Q: What does r2SCAN give for F6FeGaNa in P42nm (remark: the magnetic order is undecided)?
A: The largest atomic moment is 3.46 μB, the magnetisation is 0.43 T and the lead of parallel spins over the best other order is 0.0 meV per magnetic atom.

Task: estimate the r2SCAN result for Bi2FeZr6 in P-62m.
Answer: largest atomic moment 2.08 μB, magnetisation 0.00 T, size of the spin polarisation at Fermi level 0.0 % and lead of parallel spins over the best other order -6 meV per magnetic atom

Q: What does r2SCAN give for CuMnO3 in Imm2?
A: The largest atomic moment is 2.38 μB, the magnetisation is 0.51 T and the lead of parallel spins over the best other order is -11 meV per magnetic atom.

Q: What does r2SCAN give for Co2InTa2 in P4/mbm?
A: The largest atomic moment is 1.02 μB, the magnetisation is 0.00 T, the size of the spin polarisation at Fermi level is 0.0 % and the lead of parallel spins over the best other order is -56 meV per magnetic atom.

Task: estimate the r2SCAN+rVV10 result for I8Na6V in Fm-3m (remark: the magnetic order is undecided).
Answer: largest atomic moment 2.71 μB, magnetisation 0.00 T and lead of parallel spins over the best other order 0.0 meV per magnetic atom

Task: estimate the r2SCAN+U result for RbGaCrF4 in Cm.
Answer: largest atomic moment 2.99 μB, magnetisation 0.00 T and lead of parallel spins over the best other order -2 meV per magnetic atom

Task: estimate the r2SCAN result for AgGe2LaMn in I-4m2.
Answer: largest atomic moment 3.92 μB, magnetisation 0.47 T, size of the spin polarisation at Fermi level 42 % and lead of parallel spins over the best other order 57.3 meV per magnetic atom

Q: What does PBE give for Cl4MnNi in P2/m?
A: The largest atomic moment is 4.35 μB and the magnetisation is 0.23 T.

Task: estimate the r2SCAN+rVV10 result for EuSnS2 in Pmc21 (remark: the magnetic order is undecided).
Answer: largest atomic moment 6.79 μB, magnetisation 0.00 T, size of the spin polarisation at Fermi level 0.0 % and lead of parallel spins over the best other order -2 meV per magnetic atom

Task: estimate the HSE06 result for Ba2HfO6Re in P4/mmm.
Answer: largest atomic moment 1.37 μB and magnetisation 0.00 T

Q: What does r2SCAN give for Cu4NiO5 in I4/m?
A: The largest atomic moment is 1.47 μB, the magnetisation is 0.00 T and the lead of parallel spins over the best other order is -53 meV per magnetic atom.

Task: estimate the r2SCAN result for F4Re in I4/m.
Answer: largest atomic moment 1.26 μB, magnetisation 0.00 T and lead of parallel spins over the best other order -114 meV per magnetic atom

Task: estimate the r2SCAN+U result for F4TlV in P4/mbm (remark: the magnetic order is undecided).
Answer: largest atomic moment 1.52 μB, magnetisation 0.25 T and lead of parallel spins over the best other order 0.0 meV per magnetic atom

Q: What does r2SCAN give for Mn4FeSb5 in C2221?
A: The largest atomic moment is 3.82 μB, the magnetisation is 0.96 T, the size of the spin polarisation at Fermi level is 1 % and the lead of parallel spins over the best other order is 36 meV per magnetic atom.

Task: estimate the r2SCAN result for Ca3Ni5O12 in R3 (remark: the magnetic order is undecided).
Answer: largest atomic moment 1.49 μB, magnetisation 0.11 T and lead of parallel spins over the best other order 0.0 meV per magnetic atom

Task: estimate the r2SCAN+U result for CeMo2O7 in P21/m.
Answer: largest atomic moment 0.93 μB, magnetisation 0.00 T and lead of parallel spins over the best other order -17.5 meV per magnetic atom

Q: What does r2SCAN give for CrMoO8P2 in C2/m?
A: The largest atomic moment is 2.37 μB, the magnetisation is 0.00 T and the lead of parallel spins over the best other order is -31 meV per magnetic atom.

Q: What does PBE give for KNaFe2O4 in P21?
A: The largest atomic moment is 3.23 μB, the magnetisation is 0.00 T and the lead of parallel spins over the best other order is -637 meV per magnetic atom.

Q: What does r2SCAN give for UMgPt2 in Fm-3m?
A: The largest atomic moment is 2.05 μB, the magnetisation is 0.00 T, the size of the spin polarisation at Fermi level is 0.0 % and the lead of parallel spins over the best other order is -53 meV per magnetic atom.

Task: estimate the PBE result for F5Mn2 in P-1.
Answer: largest atomic moment 3.83 μB, magnetisation 0.00 T and lead of parallel spins over the best other order -16 meV per magnetic atom

Q: What does r2SCAN+U+rVV10 give for VF2 in Pbca?
A: The largest atomic moment is 2.26 μB, the magnetisation is 0.00 T and the lead of parallel spins over the best other order is -26 meV per magnetic atom.

In the lab, UPdSi (Pnma) shows an ordered moment of 1.4 μB (for U, at 3.5 K, by neutron diffraction, on a powder).
Task: estimate the PBE result for UPdSi in Pnma.
Answer: largest atomic moment 1.81 μB, magnetisation 0.42 T, size of the spin polarisation at Fermi level 89 % and lead of parallel spins over the best other order 5 meV per magnetic atom

In the lab, Cu3O8P2 (P-1) shows an ordered moment of 0.68 μB (for Cu).
Q: What does r2SCAN give for Cu3O8P2 in P-1?
A: The largest atomic moment is 0.70 μB, the magnetisation is 0.00 T and the lead of parallel spins over the best other order is -16 meV per magnetic atom.

Q: What does r2SCAN give for Cu2Cl3 in Imm2?
A: The largest atomic moment is 0.35 μB, the magnetisation is 0.11 T, the size of the spin polarisation at Fermi level is 97 % and the lead of parallel spins over the best other order is 14 meV per magnetic atom.